At the rev-vdW-DF2 level, hafnium zirconium tin selenide (HfZrSnSe6) (R3, rhombohedral) shows a volume of 25.7 A^3/atom.

According to PET-OMAD-S (machine-learned potential), aluminum gold oxide (AlAu3O6) (C2/m, monoclinic) has a volume of 12.1 A^3/atom.

As measured, KInSe2 (C2/c) has a volume of 31.17 Å³/atom (diffraction). At the GGA-PBEsol level, KInSe2 (R-3m) shows a volume of 26.8 A^3/atom.

At the GGA-PBEsol level, Ti3HfCN3 (P4/mmm) (+3% uniaxial strain along [110]) shows a volume of 10.2 A^3/atom.

According to r²SCAN, lutetium fluoride (LuF3) (P63/mmc, hexagonal) has a volume of 11.0 A^3/atom.

At the GGA-PBEsol level, In2Al5As4Sb3 (R3m, rhombohedral) shows a volume of 27.0 A^3/atom.

In experiments on unstrained AgCd (Pm-3m), the volume is 18.46 Å³/atom (diffraction). At the r²SCAN level, β′-AgCd (biaxial ε_∥ = +1.5%, (001) plane) shows a volume of 18.8 A^3/atom.

According to MACE-MPA-0 (machine-learned potential), Zr2SiC (P63/mmc, hexagonal) (biaxial ε_∥ = +0.5%, (0001) plane) has a volume of 16.3 A^3/atom.

At the MACE-MPA-0 (machine-learned potential) level, WMn2In (P4/mmm) shows a volume of 15.4 A^3/atom.

At the r²SCAN level, ordered Sn0.125Ge0.125Si0.75 (I-4, tetragonal) (biaxial ε_∥ = +1.2%, (100) plane) shows a volume of 22.3 A^3/atom.

At the BEEF-vdW level, Sc4Sb3Se (Cmmm, orthorhombic) shows a volume of 24.6 A^3/atom.

At the r²SCAN level, ordered Cs0.5Li0.5O (C2/c, monoclinic) shows a volume of 19.9 A^3/atom.